Relaxed structures from a DFT study of interstitial Au in Ga2O3 (R-3c)

They can include metastable forms and reference structures, such as a clean host or a free molecule. Learned potentials proposed many of the starting structures, and made any amorphous part.

A periodic cell (AuGa32O48, charge +3), relaxed in HSE06 with forces of up to 0.23 eV/Å left:
81
Lattice="-4.9855 -8.6352 0 -9.971 0 0 -4.9855 -2.8784 -8.9624" pbc="T T T"
Ga -14.976 -8.709 -8.672
Ga -12.442 -4.385 -8.677
Ga -7.465 -4.395 -8.701
O -13.948 -10.119 -7.853
O -9.141 -9.979 -7.901
O -16.745 -8.824 -7.85
O -9.21 -7.27 -7.866
O -6.483 -5.794 -7.885
O -14.062 -4.82 -7.938
O -9.209 -4.516 -7.858
O -11.735 -2.768 -7.853
O -6.79 -2.748 -7.872
O -11.572 -8.72 -7.828
O -14.234 -7.231 -7.844
O -11.418 -5.84 -7.846
Ga -12.536 -7.185 -7.081
Ga -7.424 -7.192 -7.083
Ga -9.964 -2.924 -7.048
Au -5.014 -2.926 -7.036
Ga -9.994 -8.651 -6.696
Ga -14.931 -5.849 -6.515
Ga -17.342 -10.106 -6.43
Ga -12.551 -10.1 -6.381
Ga -9.974 -5.708 -6.416
O -8.234 -5.951 -5.66
O -5.733 -4.238 -5.678
O -13.46 -2.867 -5.666
O -15.667 -10.234 -5.624
O -8.369 -8.627 -5.626
O -13.208 -8.5 -5.618
O -10.808 -7.256 -5.596
O -15.972 -7.246 -5.641
O -13.192 -5.949 -5.622
O -10.747 -4.185 -5.633
O -8.469 -2.928 -5.63
O -10.832 -9.903 -5.426
Ga -14.959 -8.662 -4.802
Ga -12.458 -4.363 -4.814
Ga -7.505 -4.351 -4.829
Ga -10.006 -8.601 -4.278
Ga -12.496 -7.221 -4.189
Ga -7.465 -7.209 -4.217
Ga -9.974 -2.902 -4.184
Ga -4.988 -2.859 -4.175
O -6.72 -5.619 -3.468
O -3.985 -4.323 -3.472
O -6.718 -3.003 -3.454
O -6.532 -8.676 -3.423
O -14.23 -7.369 -3.422
O -11.684 -5.665 -3.414
O -8.99 -4.359 -3.417
O -11.725 -3.032 -3.402
O -9.22 -1.323 -3.389
O -9.129 -7.315 -3.258
O -11.546 -8.565 -3.173
O -4.251 -1.369 -3.242
Ga -4.975 -5.765 -2.808
Ga -9.968 -5.755 -2.536
Ga -7.507 -1.491 -2.545
Ga -2.469 -1.472 -2.542
Ga -14.964 -8.686 -1.976
Ga -7.487 -4.362 -2.022
Ga -12.438 -4.338 -1.994
Ga -9.983 -8.684 -1.69
O -5.821 -7.11 -1.251
O -13.411 -5.838 -1.271
O -5.71 -4.428 -1.281
O -10.722 -4.496 -1.155
O -8.204 -2.814 -1.231
O -13.272 -8.797 -1.077
O -8.229 -8.837 -1.09
O -10.71 -7.082 -1.073
O -8.419 -5.781 -1.122
O -3.256 -2.833 -1.111
O -10.957 -1.481 -1.149
O -5.996 -1.49 -1.075
Ga -9.924 -2.939 -0.377
Ga -12.46 -7.245 -0.349
Ga -7.504 -7.247 -0.348
Ga -4.989 -2.916 -0.318
Ga -5.002 -5.781 -0.187

A periodic cell (AuGa32O48, charge +5), relaxed in DD-RSH-CAM with forces of up to 0.20 eV/Å left:
81
Lattice="-4.9855 -8.6352 0 -9.971 0 0 -4.9855 -2.8784 -8.9624" pbc="T T T"
Ga -14.916 -8.595 -8.684
Ga -10.007 -8.623 -8.694
Ga -12.468 -4.313 -8.68
Ga -7.484 -4.241 -8.421
O -16.708 -8.692 -7.957
O -11.603 -2.751 -7.975
O -9.005 -10.069 -7.906
O -14.01 -10.031 -7.8
O -11.715 -8.738 -7.843
O -9.241 -7.083 -7.81
O -14.236 -7.019 -7.825
O -11.484 -5.738 -7.846
O -6.464 -5.682 -7.798
O -9.208 -4.472 -7.753
O -14.175 -4.373 -7.798
O -6.737 -2.674 -7.779
Ga -7.473 -7.126 -7.278
Ga -12.486 -7.175 -7.041
Ga -9.934 -2.885 -7.024
Ga -5.003 -2.821 -7.013
Ga -17.382 -10.106 -6.909
Ga -12.465 -10.031 -6.432
Ga -14.928 -5.668 -6.442
Ga -10.049 -5.725 -6.437
O -10.708 -10.203 -5.562
O -15.888 -10.061 -5.587
O -13.179 -8.474 -5.597
O -15.956 -7.203 -5.601
O -10.978 -7.137 -5.588
O -13.24 -5.885 -5.604
O -8.206 -5.833 -5.607
O -10.733 -4.12 -5.567
O -5.723 -4.128 -5.582
O -13.288 -2.761 -5.608
O -8.505 -2.813 -5.581
O -8.289 -8.571 -5.488
Ga -14.841 -8.613 -4.783
Ga -10.138 -8.597 -4.779
Ga -12.469 -4.378 -4.811
Ga -7.475 -4.199 -4.752
Ga -2.513 -1.467 -4.467
Au -7.509 -7.151 -4.348
Ga -12.478 -7.145 -4.182
Ga -9.915 -2.901 -4.135
Ga -5.057 -2.898 -4.131
O -6.663 -8.666 -3.375
O -14.235 -7.325 -3.369
O -9.225 -7.285 -3.385
O -11.718 -5.555 -3.367
O -6.722 -5.612 -3.42
O -3.982 -4.281 -3.389
O -9.263 -1.266 -3.372
O -11.453 -8.603 -3.343
O -8.963 -4.307 -3.344
O -6.756 -2.997 -3.337
O -11.704 -2.803 -3.344
O -4.097 -1.373 -3.348
Ga -9.982 -5.685 -2.515
Ga -4.984 -5.74 -2.538
Ga -7.494 -1.416 -2.532
Ga -12.49 -4.314 -1.95
Ga -2.532 -1.442 -2.049
Ga -14.927 -8.604 -1.899
Ga -10.004 -8.612 -1.875
Ga -7.513 -4.264 -1.872
O -13.195 -8.756 -1.166
O -5.774 -7.06 -1.153
O -10.71 -7.006 -1.184
O -13.482 -5.737 -1.17
O -5.948 -1.45 -1.152
O -8.471 -5.724 -1.112
O -10.746 -4.379 -1.146
O -5.756 -4.447 -1.149
O -8.254 -2.695 -1.106
O -8.308 -8.734 -0.996
O -3.243 -2.809 -0.991
O -10.934 -1.348 -1.017
Ga -12.459 -7.162 -0.561
Ga -7.482 -7.139 -0.274
Ga -5.024 -2.885 -0.289
Ga -9.968 -2.846 -0.285

A periodic cell (AuGa32O48, charge +4, net moment 1 μB), relaxed in DD-RSH-CAM with forces of up to 0.34 eV/Å left:
81
Lattice="-4.9855 -8.6352 0 -9.971 0 0 -4.9855 -2.8784 -8.9624" pbc="T T T"
Ga -14.93 -8.599 -8.688
Ga -10.008 -8.601 -8.69
Ga -12.468 -4.311 -8.684
Ga -7.488 -4.274 -8.425
O -9.037 -10.102 -7.975
O -16.713 -8.686 -7.962
O -11.638 -2.738 -7.957
O -14.017 -10.034 -7.804
O -11.718 -8.742 -7.843
O -9.226 -7.073 -7.792
O -14.23 -7.029 -7.826
O -11.488 -5.727 -7.83
O -6.473 -5.71 -7.782
O -9.223 -4.456 -7.758
O -14.18 -4.389 -7.805
O -6.75 -2.692 -7.793
Ga -7.474 -7.153 -7.158
Ga -12.48 -7.174 -7.038
Ga -9.965 -2.869 -7.012
Ga -5.017 -2.838 -7.024
Ga -17.455 -10.071 -6.907
Ga -12.474 -10.043 -6.436
Ga -14.939 -5.69 -6.431
Ga -10.028 -5.725 -6.421
O -8.317 -8.734 -5.657
O -10.724 -10.215 -5.588
O -15.868 -10.079 -5.589
O -13.182 -8.481 -5.601
O -15.944 -7.206 -5.583
O -10.969 -7.149 -5.593
O -13.239 -5.892 -5.6
O -8.217 -5.826 -5.59
O -10.738 -4.128 -5.569
O -5.725 -4.134 -5.593
O -13.302 -2.803 -5.607
O -8.503 -2.821 -5.584
Ga -14.847 -8.615 -4.784
Ga -10.096 -8.617 -4.817
Ga -12.472 -4.378 -4.805
Ga -7.471 -4.208 -4.737
Ga -2.516 -1.462 -4.491
Au -7.504 -7.137 -4.279
Ga -12.465 -7.156 -4.184
Ga -5.049 -2.898 -4.15
Ga -9.921 -2.891 -4.146
O -11.451 -8.607 -3.364
O -14.229 -7.319 -3.37
O -9.255 -7.308 -3.369
O -11.714 -5.56 -3.367
O -3.968 -4.266 -3.379
O -6.747 -2.936 -3.352
O -4.098 -1.368 -3.368
O -9.259 -1.265 -3.371
O -6.657 -8.711 -3.348
O -6.654 -5.424 -3.338
O -8.974 -4.292 -3.347
O -11.704 -2.804 -3.345
Ga -9.974 -5.685 -2.521
Ga -4.965 -5.72 -2.532
Ga -7.49 -1.402 -2.536
Ga -2.518 -1.426 -2.059
Ga -14.937 -8.601 -1.912
Ga -10.001 -8.598 -1.905
Ga -12.481 -4.299 -1.947
Ga -7.474 -4.273 -1.887
O -13.199 -8.757 -1.178
O -5.783 -7.054 -1.17
O -10.721 -7.003 -1.18
O -13.474 -5.728 -1.173
O -8.471 -5.722 -1.113
O -10.741 -4.375 -1.149
O -5.732 -4.416 -1.093
O -8.239 -2.706 -1.107
O -5.941 -1.428 -1.14
O -8.312 -8.727 -1.007
O -3.235 -2.788 -0.988
O -10.924 -1.356 -1.005
Ga -12.468 -7.165 -0.549
Ga -7.485 -7.144 -0.28
Ga -9.956 -2.853 -0.277
Ga -5.013 -2.859 -0.264

A periodic cell (AuGa32O48, charge +3, net moment 2 μB), relaxed in DD-RSH-CAM with forces of up to 0.17 eV/Å left:
81
Lattice="-4.9855 -8.6352 0 -9.971 0 0 -4.9855 -2.8784 -8.9624" pbc="T T T"
Ga -14.975 -8.668 -8.678
Ga -12.445 -4.353 -8.693
Ga -7.496 -4.371 -8.704
O -13.99 -10.089 -7.854
O -9.071 -9.89 -7.939
O -11.562 -8.696 -7.861
O -9.209 -7.22 -7.863
O -14.228 -7.13 -7.862
O -6.482 -5.76 -7.866
O -14.131 -4.642 -7.894
O -9.234 -4.505 -7.859
O -6.879 -2.729 -7.905
O -16.711 -8.794 -7.828
O -11.451 -5.807 -7.844
O -11.746 -2.753 -7.841
Ga -12.527 -7.186 -7.079
Ga -7.415 -7.176 -7.077
Au -4.995 -2.951 -7.037
Ga -9.977 -2.915 -7.034
Ga -9.973 -8.627 -6.76
Ga -14.946 -5.844 -6.461
Ga -17.354 -10.12 -6.413
Ga -12.573 -10.127 -6.442
Ga -9.966 -5.712 -6.427
O -15.669 -10.244 -5.611
O -10.765 -10.028 -5.631
O -8.389 -8.632 -5.632
O -13.199 -8.521 -5.646
O -15.974 -7.258 -5.629
O -10.802 -7.299 -5.626
O -13.185 -5.954 -5.629
O -8.234 -5.957 -5.647
O -10.727 -4.201 -5.62
O -8.469 -2.935 -5.62
O -5.725 -4.306 -5.544
O -13.384 -2.876 -5.55
Ga -14.951 -8.677 -4.799
Ga -12.429 -4.374 -4.79
Ga -7.506 -4.362 -4.797
Ga -9.969 -8.664 -4.34
Ga -12.481 -7.238 -4.207
Ga -7.47 -7.216 -4.205
Ga -9.968 -2.909 -4.18
Ga -4.958 -2.946 -4.156
O -6.532 -8.687 -3.423
O -14.218 -7.387 -3.441
O -11.672 -5.688 -3.424
O -6.736 -5.643 -3.422
O -8.983 -4.36 -3.388
O -3.958 -4.369 -3.427
O -11.697 -3.047 -3.357
O -6.712 -3.007 -3.429
O -9.216 -1.332 -3.378
O -11.521 -8.626 -3.27
O -9.157 -7.346 -3.282
O -4.261 -1.401 -3.275
Ga -4.98 -5.798 -2.808
Ga -9.971 -5.773 -2.533
Ga -7.502 -1.495 -2.539
Ga -2.479 -1.479 -2.541
Ga -14.959 -8.693 -1.981
Ga -7.497 -4.353 -1.996
Ga -12.442 -4.336 -1.987
Ga -9.999 -8.669 -1.736
O -5.811 -7.114 -1.259
O -13.41 -5.826 -1.279
O -5.722 -4.415 -1.262
O -8.225 -2.794 -1.173
O -13.252 -8.782 -1.097
O -8.254 -8.837 -1.127
O -10.727 -7.08 -1.087
O -8.435 -5.784 -1.114
O -10.726 -4.494 -1.142
O -3.261 -2.818 -1.106
O -10.964 -1.467 -1.136
O -6.002 -1.473 -1.085
Ga -7.512 -7.261 -0.363
Ga -9.966 -2.918 -0.358
Ga -12.467 -7.214 -0.321
Ga -5 -2.9 -0.315
Ga -4.996 -5.778 -0.212

A periodic cell (AuGa32O48, charge +2, net moment 1 μB), relaxed in DD-RSH-CAM:
81
Lattice="-4.9855 -8.6352 0 -9.971 0 0 -4.9855 -2.8784 -8.9624" pbc="T T T"
Ga -14.988 -8.697 -8.665
Ga -12.433 -4.374 -8.684
Ga -7.488 -4.371 -8.701
O -9.069 -9.837 -7.949
O -6.486 -5.77 -7.869
O -14.037 -4.835 -7.914
O -9.228 -4.503 -7.858
O -6.93 -2.701 -7.907
O -14.006 -10.096 -7.844
O -16.72 -8.803 -7.824
O -11.561 -8.699 -7.838
O -14.24 -7.216 -7.838
O -9.211 -7.214 -7.847
O -11.428 -5.83 -7.843
O -11.744 -2.76 -7.842
Au -4.992 -2.967 -7.252
Ga -12.541 -7.186 -7.076
Ga -7.416 -7.184 -7.068
Ga -9.973 -2.913 -7.028
Ga -9.983 -8.66 -6.725
Ga -14.942 -5.809 -6.466
Ga -17.367 -10.13 -6.402
Ga -12.537 -10.131 -6.414
Ga -9.966 -5.724 -6.427
O -15.673 -10.24 -5.604
O -8.377 -8.62 -5.625
O -13.198 -8.525 -5.623
O -10.802 -7.284 -5.61
O -15.971 -7.248 -5.623
O -13.179 -5.962 -5.613
O -8.233 -5.953 -5.643
O -5.744 -4.292 -5.571
O -10.727 -4.201 -5.624
O -13.377 -2.873 -5.572
O -8.471 -2.93 -5.614
O -10.787 -9.951 -5.508
Ga -14.951 -8.669 -4.801
Ga -12.443 -4.351 -4.804
Ga -7.483 -4.36 -4.812
Ga -9.998 -8.647 -4.311
Ga -4.971 -2.904 -4.301
Ga -12.486 -7.225 -4.202
Ga -7.473 -7.217 -4.21
Ga -9.961 -2.907 -4.181
O -3.965 -4.335 -3.453
O -6.533 -8.682 -3.415
O -14.224 -7.374 -3.429
O -11.671 -5.675 -3.418
O -6.733 -5.65 -3.415
O -8.984 -4.366 -3.402
O -11.687 -3.037 -3.351
O -6.703 -3.007 -3.446
O -9.217 -1.324 -3.376
O -9.158 -7.332 -3.277
O -4.264 -1.393 -3.271
O -11.539 -8.596 -3.213
Ga -4.966 -5.764 -2.818
Ga -9.97 -5.763 -2.527
Ga -7.498 -1.51 -2.549
Ga -2.493 -1.476 -2.545
Ga -14.965 -8.688 -1.974
Ga -7.485 -4.362 -2.022
Ga -12.44 -4.327 -2.003
Ga -10.008 -8.676 -1.726
O -13.412 -5.813 -1.289
O -5.716 -4.417 -1.263
O -5.814 -7.114 -1.237
O -8.212 -2.815 -1.222
O -13.266 -8.785 -1.075
O -8.26 -8.837 -1.129
O -10.733 -7.082 -1.078
O -8.431 -5.787 -1.121
O -10.725 -4.496 -1.143
O -3.258 -2.818 -1.105
O -10.959 -1.47 -1.123
O -6.002 -1.482 -1.073
Ga -7.523 -7.258 -0.354
Ga -12.48 -7.212 -0.316
Ga -9.933 -2.94 -0.348
Ga -4.991 -2.905 -0.31
Ga -4.997 -5.764 -0.201

A periodic cell (AuGa32O48, charge +1), relaxed in DD-RSH-CAM with forces of up to 0.13 eV/Å left:
81
Lattice="-4.9855 -8.6352 0 -9.971 0 0 -4.9855 -2.8784 -8.9624" pbc="T T T"
Ga -14.959 -8.648 -8.678
Ga -12.441 -4.316 -8.688
Ga -7.484 -4.328 -8.659
Ga -9.984 -8.611 -8.409
O -14.176 -7.062 -7.894
O -6.511 -5.819 -7.932
O -11.47 -5.747 -7.859
O -14.195 -4.445 -7.921
O -13.989 -10.056 -7.828
O -8.982 -10.063 -7.796
O -16.689 -8.765 -7.834
O -11.729 -8.738 -7.772
O -9.203 -7.04 -7.787
O -9.21 -4.434 -7.821
O -11.71 -2.75 -7.836
O -6.767 -2.725 -7.844
Ga -5.006 -2.884 -7.072
Ga -7.455 -7.196 -6.995
Ga -12.469 -7.145 -6.987
Ga -9.983 -2.851 -7.022
Ga -14.966 -5.777 -6.675
Ga -17.455 -10.057 -6.416
Ga -12.475 -10.018 -6.42
Ga -9.961 -5.723 -6.425
O -5.925 -4.183 -5.93
O -15.73 -10.187 -5.605
O -10.726 -10.153 -5.593
O -13.237 -8.465 -5.572
O -8.253 -8.48 -5.592
O -15.921 -7.197 -5.636
O -10.961 -7.149 -5.603
O -8.22 -5.868 -5.575
O -13.215 -5.84 -5.641
O -10.704 -4.162 -5.604
O -13.482 -2.857 -5.637
O -8.501 -2.792 -5.616
Ga -7.577 -4.217 -4.896
Ga -14.974 -8.639 -4.768
Ga -10.007 -8.556 -4.77
Ga -12.405 -4.251 -4.788
Ga -7.551 -7.26 -4.157
Ga -12.469 -7.201 -4.154
Au -5.193 -5.257 -4.155
Ga -9.948 -2.848 -4.177
Ga -4.919 -2.647 -4.19
O -11.477 -8.651 -3.363
O -6.473 -8.65 -3.373
O -9.276 -7.303 -3.362
O -11.727 -5.615 -3.367
O -8.957 -4.316 -3.391
O -3.763 -3.976 -3.38
O -6.666 -3.046 -3.442
O -11.601 -2.947 -3.338
O -9.166 -1.336 -3.347
O -4.177 -1.193 -3.343
O -14.147 -7.431 -3.244
O -6.889 -5.888 -3.06
Ga -9.985 -5.74 -2.549
Ga -7.431 -1.483 -2.549
Ga -2.457 -1.434 -2.519
Ga -4.987 -6.034 -2.045
Ga -14.897 -8.762 -1.937
Ga -9.966 -8.623 -1.935
Ga -7.485 -4.388 -1.94
Ga -12.449 -4.296 -1.936
O -10.713 -4.469 -1.162
O -8.2 -2.789 -1.174
O -5.943 -1.472 -1.15
O -13.179 -8.798 -1.088
O -8.232 -8.776 -1.118
O -10.737 -7.08 -1.113
O -8.488 -5.777 -1.063
O -3.249 -2.747 -1.094
O -10.944 -1.473 -1.123
O -13.397 -5.743 -1.048
O -5.744 -4.515 -1.046
O -5.712 -7.254 -0.921
Ga -9.942 -2.909 -0.406
Ga -12.435 -7.217 -0.264
Ga -7.519 -7.234 -0.262
Ga -4.98 -2.891 -0.289

A periodic cell (AuGa32O48, charge -1), relaxed in DD-RSH-CAM with forces of up to 0.24 eV/Å left:
81
Lattice="-4.9855 -8.6352 0 -9.971 0 0 -4.9855 -2.8784 -8.9624" pbc="T T T"
Ga -14.959 -8.637 -8.673
Ga -12.438 -4.318 -8.667
Ga -9.982 -8.62 -8.532
Ga -7.345 -4.29 -8.392
O -6.496 -6.044 -8.068
O -11.775 -11.081 -8.041
O -14.149 -7.065 -7.873
O -14.181 -4.425 -7.899
O -8.997 -10.076 -7.768
O -14.051 -10.028 -7.81
O -16.687 -8.813 -7.817
O -11.716 -8.638 -7.801
O -9.209 -7.059 -7.8
O -11.444 -5.718 -7.823
O -9.161 -4.412 -7.78
O -11.726 -2.762 -7.805
Ga -7.496 -7.282 -6.981
Ga -12.449 -7.129 -6.971
Ga -9.993 -2.839 -7
Ga -5.077 -2.842 -7.043
Ga -15.014 -5.772 -6.776
O -6.414 -4.162 -6.653
Ga -12.498 -9.981 -6.529
Ga -17.482 -10.123 -6.364
Ga -9.996 -5.76 -6.403
O -15.752 -10.212 -5.56
O -10.771 -10.234 -5.609
O -13.239 -8.49 -5.569
O -8.264 -8.549 -5.566
O -15.977 -7.298 -5.616
O -10.927 -7.219 -5.589
O -13.118 -5.894 -5.587
O -8.28 -5.949 -5.592
O -10.714 -4.177 -5.576
O -13.469 -2.913 -5.553
O -8.523 -2.752 -5.614
Ga -7.594 -4.248 -5.086
Ga -14.963 -8.657 -4.758
Ga -10.001 -8.656 -4.766
Ga -12.431 -4.311 -4.693
Au -5.449 -5.146 -4.588
Ga -12.449 -7.178 -4.18
Ga -9.971 -2.847 -4.159
Ga -7.514 -7.237 -4.111
Ga -4.972 -2.814 -4.07
O -11.479 -8.625 -3.351
O -9.25 -7.32 -3.364
O -11.654 -5.639 -3.366
O -8.942 -4.306 -3.421
O -6.475 -8.652 -3.324
O -14.16 -7.309 -3.297
O -11.644 -2.946 -3.297
O -9.21 -1.287 -3.323
O -4.222 -1.28 -3.335
O -6.709 -2.919 -3.242
O -3.803 -4.25 -3.13
O -6.812 -5.914 -2.928
Ga -9.943 -5.733 -2.568
Ga -7.473 -1.396 -2.502
Ga -2.493 -1.413 -2.424
Ga -4.886 -5.798 -2.257
Ga -7.434 -4.307 -2.011
Ga -14.932 -8.633 -1.935
Ga -9.98 -8.6 -1.932
Ga -12.422 -4.264 -1.829
O -8.251 -8.695 -1.2
O -10.671 -4.466 -1.19
O -13.193 -8.759 -1.099
O -10.741 -7.062 -1.102
O -8.499 -5.71 -1.077
O -5.701 -4.42 -1.066
O -8.213 -2.756 -1.123
O -3.215 -2.685 -1.052
O -10.933 -1.395 -1.055
O -5.934 -1.401 -1.056
O -5.619 -7.078 -1.01
O -13.375 -5.74 -0.995
Ga -7.472 -7.15 -0.454
Ga -9.948 -2.889 -0.449
Ga -4.931 -2.837 -0.262
Ga -12.434 -7.207 -0.23

A periodic cell (AuGa32O48, net moment 1 μB), relaxed in DD-RSH-CAM with forces of up to 0.16 eV/Å left:
81
Lattice="-4.9855 -8.6352 0 -9.971 0 0 -4.9855 -2.8784 -8.9624" pbc="T T T"
Ga -14.954 -8.655 -8.668
Ga -12.431 -4.33 -8.676
Ga -7.444 -4.307 -8.614
Ga -9.96 -8.636 -8.526
O -6.494 -5.884 -7.99
O -14.148 -7.076 -7.892
O -14.177 -4.447 -7.909
O -6.757 -2.643 -7.929
O -13.998 -10.058 -7.823
O -8.973 -10.083 -7.776
O -16.685 -8.788 -7.832
O -11.703 -8.729 -7.802
O -9.2 -7.062 -7.799
O -11.452 -5.749 -7.838
O -9.181 -4.43 -7.794
O -11.713 -2.765 -7.818
Ga -12.437 -7.176 -6.987
Ga -7.468 -7.227 -6.998
Ga -9.984 -2.853 -7.011
Ga -5.013 -2.874 -7.037
Ga -14.944 -5.811 -6.721
Ga -12.465 -10.033 -6.457
Ga -17.467 -10.091 -6.385
Ga -9.979 -5.749 -6.413
O -6.132 -4.165 -6.204
O -15.935 -7.267 -5.66
O -15.743 -10.204 -5.585
O -10.732 -10.202 -5.572
O -13.223 -8.494 -5.586
O -8.251 -8.517 -5.57
O -10.944 -7.194 -5.595
O -13.168 -5.887 -5.626
O -8.256 -5.918 -5.571
O -10.716 -4.18 -5.583
O -13.48 -2.899 -5.562
O -8.525 -2.779 -5.615
Ga -7.636 -4.229 -4.927
Ga -14.954 -8.648 -4.766
Ga -9.995 -8.611 -4.762
Ga -12.43 -4.305 -4.723
Au -5.401 -5.165 -4.446
Ga -12.451 -7.195 -4.174
Ga -9.984 -2.839 -4.174
Ga -7.531 -7.243 -4.136
Ga -4.927 -2.737 -4.078
O -11.475 -8.644 -3.354
O -6.469 -8.646 -3.352
O -11.686 -5.633 -3.361
O -8.964 -4.308 -3.404
O -6.714 -2.989 -3.351
O -14.147 -7.364 -3.289
O -9.264 -7.324 -3.35
O -11.639 -2.955 -3.323
O -9.198 -1.305 -3.347
O -4.188 -1.234 -3.322
O -3.802 -4.149 -3.196
O -6.871 -5.918 -2.954
Ga -9.959 -5.748 -2.545
Ga -7.463 -1.436 -2.527
Ga -2.46 -1.42 -2.485
Ga -4.918 -5.87 -2.223
Ga -7.454 -4.352 -1.952
Ga -14.918 -8.665 -1.937
Ga -9.964 -8.617 -1.922
Ga -12.421 -4.287 -1.875
O -10.689 -4.463 -1.161
O -13.183 -8.783 -1.099
O -8.224 -8.744 -1.132
O -10.734 -7.077 -1.104
O -8.498 -5.748 -1.058
O -5.715 -4.46 -1.057
O -8.203 -2.771 -1.146
O -3.22 -2.704 -1.065
O -10.928 -1.426 -1.11
O -5.932 -1.444 -1.101
O -5.647 -7.131 -0.978
O -13.392 -5.75 -1.022
Ga -9.944 -2.886 -0.415
Ga -7.474 -7.185 -0.324
Ga -4.95 -2.874 -0.268
Ga -12.435 -7.222 -0.248

A periodic cell (AuGa32O48, charge +1), relaxed in r2SCAN with forces of up to 0.34 eV/Å left:
81
Lattice="-4.9855 -8.6352 0 -9.971 0 0 -4.9855 -2.8784 -8.9624" pbc="T T T"
Ga -14.959 -8.649 -8.67
Ga -12.436 -4.32 -8.682
Ga -7.476 -4.322 -8.645
Ga -9.974 -8.62 -8.443
O -6.507 -5.839 -7.955
O -14.165 -7.068 -7.899
O -11.465 -5.75 -7.857
O -14.191 -4.443 -7.917
O -6.765 -2.711 -7.857
O -13.989 -10.057 -7.825
O -8.97 -10.07 -7.792
O -16.684 -8.773 -7.828
O -11.724 -8.74 -7.787
O -9.202 -7.041 -7.795
O -9.205 -4.432 -7.816
O -11.711 -2.758 -7.825
Ga -5.006 -2.88 -7.075
Ga -12.46 -7.156 -6.998
Ga -7.46 -7.207 -7.006
Ga -9.98 -2.853 -7.02
Ga -14.959 -5.791 -6.677
Ga -17.459 -10.075 -6.4
Ga -12.472 -10.024 -6.424
Ga -9.961 -5.726 -6.421
O -5.985 -4.181 -5.998
O -15.734 -10.193 -5.593
O -10.727 -10.168 -5.596
O -13.232 -8.469 -5.578
O -8.256 -8.496 -5.595
O -15.923 -7.216 -5.643
O -10.962 -7.153 -5.605
O -8.222 -5.887 -5.572
O -13.202 -5.844 -5.642
O -10.703 -4.167 -5.597
O -13.496 -2.88 -5.615
O -8.505 -2.789 -5.611
Ga -7.588 -4.229 -4.89
Ga -14.964 -8.642 -4.768
Ga -10.008 -8.568 -4.779
Ga -12.409 -4.263 -4.774
Ga -7.549 -7.269 -4.162
Ga -12.465 -7.194 -4.159
Au -5.238 -5.226 -4.226
Ga -9.959 -2.846 -4.172
Ga -4.932 -2.664 -4.164
O -11.477 -8.646 -3.365
O -6.467 -8.647 -3.366
O -9.277 -7.305 -3.364
O -11.725 -5.612 -3.363
O -8.957 -4.313 -3.391
O -6.682 -3.04 -3.426
O -14.141 -7.415 -3.251
O -3.784 -4.006 -3.326
O -11.619 -2.955 -3.328
O -9.173 -1.327 -3.347
O -4.179 -1.196 -3.342
O -6.902 -5.901 -3.038
Ga -9.979 -5.739 -2.553
Ga -7.436 -1.467 -2.548
Ga -2.462 -1.428 -2.514
Ga -4.965 -6.002 -2.085
Ga -14.904 -8.736 -1.929
Ga -9.964 -8.617 -1.928
Ga -7.476 -4.374 -1.934
Ga -12.442 -4.293 -1.907
O -10.702 -4.469 -1.159
O -8.195 -2.777 -1.167
O -13.178 -8.792 -1.092
O -8.228 -8.766 -1.12
O -10.734 -7.075 -1.111
O -8.488 -5.767 -1.066
O -5.739 -4.498 -1.056
O -3.242 -2.734 -1.09
O -10.947 -1.459 -1.117
O -5.939 -1.464 -1.144
O -13.388 -5.736 -1.027
O -5.694 -7.232 -0.922
Ga -9.94 -2.899 -0.414
Ga -12.433 -7.22 -0.259
Ga -7.508 -7.217 -0.275
Ga -4.973 -2.888 -0.292

A periodic cell (AuGa32O48, charge +3), relaxed in DD-RSH-CAM with forces of up to 0.16 eV/Å left:
81
Lattice="-4.9855 -8.6352 0 -9.971 0 0 -4.9855 -2.8784 -8.9624" pbc="T T T"
Ga -14.972 -8.71 -8.676
Ga -12.442 -4.385 -8.682
Ga -7.468 -4.397 -8.705
O -14.061 -4.828 -7.952
O -13.946 -10.119 -7.85
O -9.149 -9.971 -7.891
O -9.213 -7.273 -7.862
O -6.485 -5.799 -7.889
O -9.211 -4.517 -7.855
O -11.735 -2.767 -7.85
O -6.79 -2.752 -7.87
O -16.74 -8.826 -7.85
O -11.567 -8.718 -7.82
O -14.23 -7.235 -7.845
O -11.418 -5.837 -7.847
Ga -12.534 -7.182 -7.078
Ga -7.423 -7.195 -7.079
Ga -9.963 -2.923 -7.039
Au -5.018 -2.924 -7.022
Ga -9.992 -8.642 -6.698
Ga -14.93 -5.85 -6.532
Ga -17.343 -10.108 -6.432
Ga -12.553 -10.091 -6.381
Ga -9.973 -5.706 -6.418
O -8.234 -5.947 -5.66
O -5.734 -4.242 -5.683
O -13.462 -2.868 -5.662
O -15.671 -10.233 -5.62
O -8.371 -8.624 -5.637
O -13.213 -8.498 -5.612
O -10.805 -7.256 -5.604
O -15.973 -7.245 -5.643
O -13.191 -5.948 -5.626
O -10.746 -4.186 -5.63
O -8.467 -2.923 -5.628
O -10.825 -9.89 -5.441
Ga -14.964 -8.659 -4.795
Ga -12.457 -4.366 -4.806
Ga -7.503 -4.349 -4.825
Ga -10.008 -8.604 -4.284
Ga -12.501 -7.223 -4.192
Ga -7.468 -7.204 -4.222
Ga -9.976 -2.9 -4.186
Ga -4.98 -2.86 -4.167
O -6.72 -5.617 -3.467
O -3.985 -4.327 -3.471
O -6.711 -3.004 -3.457
O -6.534 -8.67 -3.422
O -14.233 -7.365 -3.422
O -11.689 -5.667 -3.411
O -8.988 -4.357 -3.416
O -11.725 -3.033 -3.397
O -9.223 -1.321 -3.386
O -9.138 -7.315 -3.274
O -4.247 -1.363 -3.251
O -11.542 -8.574 -3.185
Ga -4.977 -5.764 -2.804
Ga -9.967 -5.756 -2.537
Ga -7.508 -1.493 -2.544
Ga -2.468 -1.468 -2.541
Ga -14.963 -8.685 -1.976
Ga -7.487 -4.367 -2.023
Ga -12.437 -4.338 -1.992
Ga -9.986 -8.687 -1.692
O -13.412 -5.834 -1.261
O -5.713 -4.437 -1.271
O -5.817 -7.114 -1.238
O -10.717 -4.499 -1.16
O -8.202 -2.816 -1.242
O -10.962 -1.481 -1.153
O -13.267 -8.794 -1.08
O -8.235 -8.839 -1.088
O -10.707 -7.085 -1.071
O -8.419 -5.79 -1.127
O -3.26 -2.832 -1.111
O -5.996 -1.49 -1.072
Ga -9.921 -2.938 -0.382
Ga -7.504 -7.255 -0.343
Ga -12.456 -7.242 -0.344
Ga -4.992 -2.918 -0.312
Ga -5 -5.786 -0.183
